Simulation summary

When tetragonal Zn3Co (I4/mmm) (on the lattice of CoNi3) is calculated with PBEsol+DMFT, the computed band gap is 0.0 eV.
When orthorhombic GaW3Ta2 (Cmmm) is calculated with r2SCAN meta-GGA, the ΔH_f is 0.0 eV/atom.
We ran PBEsol+DMFT on trigonal HfNb2Ba3O9 (P-3m1) and found that its computed band gap is 0.0 eV.
When tetragonal Pd4Pt2ZrHf (P4/mmm) (-1.6% biaxial strain in the (110) plane) is calculated with DFT (PBEsol), the strain energy per atom is 8.466 meV/atom and the average of the two in-plane principal stresses (tension taken as positive) is -5.612 GPa.
We ran r2SCAN meta-GGA on tetragonal La3Ni2O6 (La326) (I4/mmm) (-2.4% biaxial strain in the (001) plane) and found that its computed band gap is 0.0 eV.
When tetragonal Li2BeF4 (I-42m) is calculated with r2SCAN meta-GGA, the theoretical density is 2.367 g/cm3, the ⟨d_NN⟩ is 1.660 Å, the a-axis length is 4.881 Å, the cell length c is 5.826 Å and the mean distance between the lithium site and the 12 closest atoms is 2.460 Å.
Measurements on unstrained Li3N (hexagonal alpha-Li3N, P6/mmm) find a band gap of 2.18 eV (single crystal, optical measurement). When α-lithium nitride (-2% biaxial strain in the (0001) plane) is calculated with GLLB-SC, the computed band gap is 2.7 eV.
We ran r2SCAN-L on monoclinic NbLuSe4 (C2/c) (remark: doubtful: the gap is so narrow that the bands may be crossed or inverted) and found that its computed band gap is 0.0 eV.
We ran DFT (PBEsol) on tetragonal Ru3CoSc4C8 (I-42m) (at 3 GPa) and found that its atomic volume is 11 Å^3/atom.
When Zn2Sn2P3Sb (C2) is calculated with MACE-MPA-0 (machine-learned potential) (remark: without LO-TO splitting), the highest-frequency Γ mode without LO–TO splitting is 313 cm^-1.
In the lab, TiS2 (CdI2 type, P-3m1) shows a band gap of 0.3 eV (single crystal). When monoclinic TiS2 (titanium disulfide) (C2/m) is calculated with r2SCAN+rVV10, the computed band gap is 0.0 eV.
When rhombohedral Cd2SSe (R-3m) (+3% shear strain between [1-100] and [11-20]) is calculated with HSE06 hybrid DFT, the computed E_g (direct) is 0.721 eV, the strain energy per atom is 2.112 meV/atom and the shear stress is 1.039 GPa.
When a sheet of GeBiSbSe4 is calculated with DFT (PBEsol) (remark: doubtful), the hole effective mass (harmonic mean over directions) is 0.435 m_0.
When Sn2SSe (R3m) is calculated with optPBE-vdW, the computed band gap is 0.4 eV.
When trigonal Hf2AgN3 (P-3m1) is calculated with PET-OMAD-S+D3(BJ) (machine-learned potential) (remark: doubtful: the cell is unstable against strain in DFT), the elastic stiffness coefficient c11 is 348.9 GPa, the elastic stiffness coefficient c12 is 157.6 GPa, the elastic stiffness coefficient c13 is 110.2 GPa, the elastic stiffness coefficient c33 is 227.8 GPa and the elastic stiffness coefficient c44 is -63.05 GPa.
Experimentally, InTe (Fm-3m) has a = 6.154 Å (NaCl type, metastable, retained from high pressure, X-ray powder diffraction). Experimentally, InTe (I4/mcm) has a density of 6.29 g/cm³ (298 K). When rock-salt indium monotelluride is calculated with r2SCAN meta-GGA, the a-axis length is 6.232 Å, the theoretical density is 6.654 g/cm3, the ⟨d_NN⟩ is 3.116 Å, the distance from indium to the closest atom in its first coordination shell is 3.116 Å and the distance from In to its farthest first-shell neighbor is 3.116 Å.
We ran PBEsol+D3 on orthorhombic AlGa2InSb4 (Aem2) (remark: doubtful: it includes the strain energy of another functional's geometry) and found that its energy relative to the I-4 ordering is 1.948 meV/atom.
When trigonal NbYN2 (P3m1) (P3m1 order with 25% unlike pairs) is calculated with DFT (PBEsol), the atomic volume is 12 Å^3/atom.
Measurements on unstrained MnAl (CsCl type, Pm-3m) find a = 2.98 Å. Measurements on unstrained MnAl (τ (L1_0), P4/mmm) find a density of 5.2 g/cm³. We ran DFT (PBEsol) on cubic MnAl (manganese aluminum) (Pm-3m) (-1.5% uniaxial strain along [111]) and found that its a-axis length is 2.907 Å, its theoretical density is 5.539 g/cm3, its ⟨d_NN⟩ is 2.486 Å, its distance from aluminum to the closest atom in its first coordination shell is 2.486 Å, its distance from Al to its farthest first-shell neighbor is 2.528 Å and its mean ε_trans is 0.351 %.
When tetragonal Pb4AlAu3Sr2 (P-4m2) is calculated with DFT (PBEsol), the density of states within about 0.2 eV of the Fermi energy is 0.379 states/eV per atom.
When hexagonal CdCaPH (P63mc) is calculated with DFT (PBEsol), the hole effective mass (harmonic mean over directions) is 0.557 m_0.
We ran DFT (PBEsol) on trigonal TiNb2VN4 (P3m1) and found that its atomic volume is 10 Å^3/atom.
We ran HSE06 hybrid DFT on monoclinic Sn2TiTaSe8 (C2/m) (remark: doubtful: it includes the strain energy of another functional's geometry) and found that its ΔH_f is -0.7 eV/atom.
We ran r2SCAN+rVV10 on monoclinic TaHfSeTe3 (Pm) and found that its ΔH_f is -0.8 eV/atom.
In the lab, PbTiO3 (P4mm) shows a refractive index of 2.668 (ceramic, at 633 nm, 300 K, ellipsometry). When cubic PTO (Pm-3m) is calculated with evGW0@r2SCAN, the strong-absorption onset (α = 10 μm⁻¹) is 4.375 eV, the spectral reflectance at 589 nm is 19.82 %, the n(589 nm) is 2.605, the imaginary part of the refractive index at 589 nm is 0.000, the n(193 nm) is 2.505 and the imaginary part of the refractive index at 193 nm is 1.374.
When tetragonal Ni2SSe (P-4m2) (on the lattice of Pt2SSe) is calculated with r2SCAN meta-GGA, the degree of spin polarisation around E_F is -36.92 %.
When Sc6Cu4AlIn (Fmmm) is calculated with DFT (PBEsol) (remark: doubtful: it relaxed to a cell whose proportions differ from the given one's by over 8%), the atomic volume is 18 Å^3/atom.
When Rb2AgF5 (P4/mmm) (-1.5% uniaxial strain along [100]) is calculated with DFT-LDA, the atomic volume is 17 Å^3/atom.
We ran EAM (force field) on hexagonal Cu6WTi2 (P6/mmm) (at 4.5 GPa) and found that its atomic volume is 13 Å^3/atom.
We ran mBEEF on MoSnTe4 (Cmc21) (remark: doubtful: it includes the strain energy of another functional's geometry) and found that its ΔH_f is 0.0 eV/atom.
When rhombohedral Al4InP4Sb (R3m) is calculated with HSE06 hybrid DFT, the computed band gap is 0.9 eV.
We ran DFT (PBEsol) on Sc4ZrFe5 (P4/mmm) (at 6 GPa) and found that its atomic volume is 14 Å^3/atom.